Formula & Space group & Case & measured & Functional & Calculated smallest direct gap [eV] \\
\hline
Sn2LaNbO6 & Fm-3m & - & - & HSE06@PBE & 2.395 \\
In3Ga3S2Se4 & Cm & -1% uniaxial strain along [100] & - & rev-vdW-DF2 & 0.444 \\
Sc2InAlN4 & Pmmm, #47 & at 20 GPa & - & DFT-PBE & 0.751 \\
MgZnO2 & R-3m & +2.4% biaxial strain in the (0001) plane & MgZnO2 (alloy, P63mc): band gap = 4.5 eV (film) & DFT-PBE & 2.821 \\
In3Br2I & P-6m2, #187 & - & - & HSE06@PBE & 1.241 \\
LiBeP & P4/nmm & - & - & GW (G₀W₀@LDA) & 2.551 \\
In3SbS2Se4 & Cm, #8 & +1.5% uniaxial strain along [100], other dimensions held & - & PBE+D3(BJ) & 0.644 \\
Mg2ZrSiO6 & Pmm2, #25 & - & - & HSEsol & 4.669 \\
CsPbClBr2 & P4/mmm & at 0.5 GPa & CsPbClBr2 (alloy, Pnma) at ambient pressure: band gap = 2.59 eV & DFT-HSE06 & 2.473 \\
LiCaHSnO4 & P2_1, #4 & - & - & PBE0@PBE & 5.116 \\
OsSb2 & Pnnm & - & - & HSEsol & 1.419 \\
SnO2 & P6222 & - & SnO2 (rutile, P42/mnm): band gap = 3.62 eV (298 K) & WC & 1.854 \\
TlYS2 & R-3m, #166 & on the lattice of TlBiS2 & - & PBE0@PBE & 3.722 \\
calcium bromide chloride (CaBrCl) & P2/m, #10 & +2.4% biaxial strain in the (001) plane, other dimensions held & - & rSCAN & 5.345 \\
rubidium hydroxide (RbOH) & P2_1/m, #11 & +0.75% biaxial strain in the (010) plane & - & GW (G₀W₀@PBE) & 5.828 \\
ordered Hf0.5Zr0.5O2 & P2_1/m, #11 & - & - & DFT-r2SCAN & 4.871 \\